How well do first-principles methods describe C5H5N6NaO (P21/c)?

Volume: calculated: r2SCAN+rVV10 10 Å³/atom | measured: 10.43 Å³/atom (100 K, diffraction)